| Compound | Space group | System | measured | Method | Remark | Result |
|---|---|---|---|---|---|---|
| Sc3IrO7 | C2221 | - | - | DFT (r2SCAN) | - | net spin moment 0.00 μB/atom |
| BaCa₆O(PO₄)₄ | #166 | (123̄2) surface | - | DFT (r2SCAN) | perhaps lowered by a distortion | surface energy γ 0.95 J/m2 |
| ZnAl₁₀O₁₆ | #8 | - | - | hybrid DFT (HSE06) | - | computed band-gap energy 5.18 eV |
| cubic titanium(IV) carbide | - | (100) surface | - | RPBE | - | Ead of H using RPBE -0.39 eV; RPBE adsorption energy of OH 0.61 eV; H adsorption energy minus OH adsorption energy (RPBE) -1.00 eV |
| SrPd₂Al | #59 | (001) surface | - | DFT (r2SCAN) | - | surface energy γ 0.63 J/m2 |
| ordered Mg₀.₀₆₂₅Hg₀.₅Cd₀.₄₃₇₅O | #12 | - | - | hybrid DFT (HSE06) | - | density 8.56 g cm⁻³; energy relative to competing phases 6 meV per atom |
| PbS₃ | #11 | gap: HSE06, wavelength: 589, thickness: 500 | - | r²SCAN with spin-orbit coupling, by independent particles and with the shift to HSE06's gap, at long wavelengths | - | index of refraction n(λ → ∞) at the independent-particle level with spin-orbit effects 3.51; Δn(ω→0) (IPA+SOC) 0.692 |
| Na₃SiTe₃ | #14 | - | - | the study of doping limits (r²SCAN+rVV10, against HSE06's band edges) | - | EC − EF at the n-type doping limit 0.978 eV; VBM-referenced Fermi energy at the hole-doping limit 0.56 eV |
| La6Zn2O10(O2) | Cm | - | - | hybrid DFT (HSE06) | - | computed minimum direct band gap 4.31 eV; bandgap calculated with spin–orbit coupling (SOC) 4.19 eV |
| Mg6Cu16Si7-type Nb₆Ni₁₆Ge₇ | - | - | - | DFT (r2SCAN) | - | average vacancy-set energy 1.13 eV |
| GdNi₂Al₃ | #191 | (213̄1) surface | - | DFT (r2SCAN) | - | surface energy γ 1.74 J/m2 |
| monoclinic CuO | C2/c | - | density 6.508 g/cm³ (tenorite, 299 K) | r²SCAN+U | - | density 6.22 g cm⁻³; energy relative to competing phases 9 meV per atom |
| LiY₃Al₂ | #164 | - | - | DFT (r2SCAN) | - | density 3.74 g cm⁻³; energy relative to competing phases 2 meV per atom; crystal binding energy relative to isolated atoms 3.87 eV atom⁻¹; total DOS at the Fermi energy 0.72 per eV per atom |
| MnNi₆As | #123 | - | - | DFT (r2SCAN) | - | bulk modulus 191 GPa |
| Ba5Ga4Se10 | C2 | - | - | hybrid DFT (HSE06) | - | computed minimum direct band gap 2.81 eV; bandgap calculated with spin–orbit coupling (SOC) 2.71 eV |
| Zr₃SnO₈ | #1 | - | - | G0W0 from r²SCAN | - | computed QP gap at the G0W0 level 5.50 eV |
| Zn₃Mo₂O₉ | #11 | - | - | r²SCAN+U | - | computed minimum direct band gap 3.40 eV |
| Hf₂Nb₂C₃ | #12 | - | - | DFT (r2SCAN) | - | bulk modulus 218 GPa |
| LiGeSbSe₃ | #156 | - | - | hybrid DFT (HSE06) | - | computed minimum direct band gap 0.97 eV; bandgap calculated with spin–orbit coupling (SOC) 0.82 eV |
| ordered Cd₀.₂₅Zn₀.₇₅S | #121 | (102) surface | - | DFT (r2SCAN) | - | r2SCAN molecular adsorption energy of H₂ -0.08 eV |
| Ti4NbN4 | I4/m | compare: mixture | - | BEEF-vdW | - | E_f (BEEF-vdW) -1.447 eV atom⁻¹; BEEF-vdW ensemble spread in E_form 0.200 eV atom⁻¹; ensemble error estimate for the energy with respect to the mixture of competing phases 3 meV per atom; ensemble probability of stability against decomposition into its competing phases 0.00 % |
| U₂Pt₂In | #136 | no spin | U2Pt2In (P42/mnm): band gap 0 eV (metallic, no gap) | DFT (r2SCAN) | - | computed band-gap energy 0.00 eV |
| Ru₅Ir₄ | #139 | - | - | DFT (r2SCAN) | - | density 17.02 g cm⁻³; energy relative to competing phases 43 meV per atom; crystal binding energy relative to isolated atoms 6.66 eV atom⁻¹; total DOS at the Fermi energy 0.87 per eV per atom |
| M′-type neodymium orthotantalate | - | - | - | DFT (r2SCAN) | - | density 8.13 g cm⁻³; energy relative to competing phases -65 meV per atom |